{"compound": "Fe4Cu3LaO12", "space_group": "Im-3, No. 204", "method": "r²SCAN+U", "V/N [Å³ per atom]": 10.2, "observed": "volume = 10.25 Å³/atom (300 K, diffraction)"}
{"compound": "BeB12C2", "space_group": "R-3m, No. 166", "method": "r2SCAN", "mass density [g/cm3]": 2.43, "energy above the lowest-energy combination of other phases [meV per atom]": 95, "cohesive energy of the solid [eV/atom]": 6.26}
{"compound": "V5Ti", "space_group": "C2/m, No. 12", "system": "(111) slab", "method": "r2SCAN", "E_surf [J/m²]": 2.53}
{"compound": "ZrV2O7", "space_group": "Pa-3", "system": "(100) surface", "method": "r²SCAN+U", "E_surf [J/m²]": 0.52}
{"compound": "Ti2Ni-type RhHf2", "method": "r2SCAN", "computed VBM–CBM gap [eV]": 0.00, "observed": "band gap = 0 eV (Ti2Ni type, a metal, no gap)"}
{"compound": "trigonal V6C5", "method": "r2SCAN", "bulk modulus K [GPa]": 250}
{"compound": "ThBC", "space_group": "P4_122, No. 91", "method": "r2SCAN", "E_form [eV/atom]": -0.58}
{"compound": "Ca4N2BrF", "space_group": "R-3m", "method": "r2SCAN", "V/N [Å³ per atom]": 17.8}
{"compound": "RhLaGe2", "space_group": "Cmcm, No. 63", "method": "r2SCAN", "V/N [Å³ per atom]": 20.7}
{"compound": "V6O13", "space_group": "C2/m, No. 12", "method": "r²SCAN+U", "modulus of rigidity (G) [GPa]": 74, "E [GPa]": 194}
{"compound": "Ba2LaReO6", "space_group": "Fm-3m", "method": "r2SCAN", "modulus of rigidity (G) [GPa]": 42, "E [GPa]": 115}
{"compound": "ferroelectric TaLiO3", "space_group": "R3c, No. 161", "method": "HSE06", "E_form [eV/atom]": -2.80, "observed": "formation enthalpy = -1419.2 kJ/mol (hexagonal, 298 K)"}
{"compound": "Mo2Cu3O9", "space_group": "Pnma, No. 62", "method": "r²SCAN+U+rVV10", "mass density [g/cm3]": 4.65, "energy above the lowest-energy combination of other phases [meV per atom]": 37}
{"compound": "ordered Cd0.8Zn0.2S", "space_group": "R3m, No. 160", "method": "r²SCAN+rVV10", "modulus of rigidity (G) [GPa]": 18, "E [GPa]": 49}
{"compound": "IrRbF6", "space_group": "R-3m, No. 166", "method": "HSE06", "computed VBM–CBM gap [eV]": 2.02}
{"compound": "GaSc3O6", "space_group": "R-3, No. 148", "system": "(11-23) slab", "method": "r2SCAN", "E_surf [J/m²]": 1.45}
{"compound": "Fe4YSi2", "space_group": "Pnnm, No. 58", "method": "r2SCAN", "modulus of rigidity (G) [GPa]": 76, "E [GPa]": 192}
{"compound": "Na2Cd(SO4)2·2H2O", "space_group": "P21/c", "method": "r²SCAN+rVV10", "mass density [g/cm3]": 3.23, "energy above the lowest-energy combination of other phases [meV per atom]": -5, "cohesive energy of the solid [eV/atom]": 4.10}
{"compound": "BaGaBO3F2", "space_group": "P6_3/m, No. 176", "method": "r2SCAN", "E_form [eV/atom]": -3.06}
{"compound": "Cd2OTe", "space_group": "I-42d, No. 122", "method": "r²SCAN+rVV10", "modulus of rigidity (G) [GPa]": 14, "E [GPa]": 39}
{"compound": "CrV5", "space_group": "P-3m1, No. 164", "system": "double counting: fixed, bands: pbesol, kelvin: 600", "method": "PBEsol+DMFT at 600 K with a fixed double counting, paramagnetic", "energy gap from paramagnetic DMFT [eV]": 0.0, "ratio of the DMFT effective mass to the band mass": 1.30, "DMFT electronic specific heat coefficient per formula unit [mJ/(mol K²)]": 28.3, "largest persistent on-site moment along one axis in the paramagnetic DMFT solution [μB]": 0.33, "largest DMFT instantaneous on-site magnetic moment (z component) [μB]": 2.04}
{"compound": "CoNb4Si", "space_group": "P4/mcc, No. 124", "system": "(100) slab, no spin", "method": "r2SCAN", "E_surf [J/m²]": 2.80}
{"compound": "V2MgO2F6", "space_group": "P1, No. 1", "method": "r²SCAN+U", "bulk modulus K [GPa]": 37}
{"compound": "O3-NaScO2", "space_group": "R-3m", "method": "the RPA on a second structure type (on r²SCAN's orbitals)", "relative energy of the chalcopyrite polymorph in the random-phase approximation [meV per atom]": 234, "unsigned energy difference vs. the chalcopyrite structure (RPA) [meV per atom]": 234}
{"compound": "Ir4Sr3Si4", "space_group": "I-43m, No. 217", "method": "r2SCAN", "mass density [g/cm3]": 8.79, "energy above the lowest-energy combination of other phases [meV per atom]": 13, "cohesive energy of the solid [eV/atom]": 5.65, "electronic DOS g(EF) [per eV per atom]": 0.49}
{"compound": "Ir2Zr2Ca", "space_group": "I4/mmm, No. 139", "system": "(103) slab", "method": "r2SCAN", "E_surf [J/m²]": 1.48}
{"compound": "MnLaSi", "space_group": "P4/nmm, No. 129", "method": "PBEsol+DMFT at 600 K with a fixed double counting, paramagnetic", "energy gap from paramagnetic DMFT [eV]": 0.0, "largest DMFT instantaneous on-site magnetic moment (z component) [μB]": 3.43, "largest persistent on-site moment along one axis in the paramagnetic DMFT solution [μB]": 3.19}
{"compound": "MgSiO3", "space_group": "Pbcn, No. 60", "method": "r2SCAN", "modulus of rigidity (G) [GPa]": 70, "E [GPa]": 174, "observed": "shear modulus = 63 GPa (protoenstatite, 298 K, isotropic average); MgSiO3 (phase not stated): Young's modulus = 90 GPa (ceramic)"}
{"compound": "SnZnGd", "space_group": "P6_3/mmc, No. 194", "method": "r2SCAN", "bulk modulus K [GPa]": 69}
{"compound": "IrTi3N", "space_group": "Imma, No. 74", "method": "r2SCAN", "magnetization M [Bohr magnetons per atom]": 0.00}
{"compound": "OsInSr2O6", "space_group": "P2_1/c, No. 14", "method": "r2SCAN", "E_form [eV/atom]": -2.23}
{"compound": "cubic pyrochlore Sc2Ge2O7", "method": "DD-RSH-CAM with spin-orbit coupling", "computed Eg^dir − Eg (DD-RSH-CAM) [eV]": 0.12}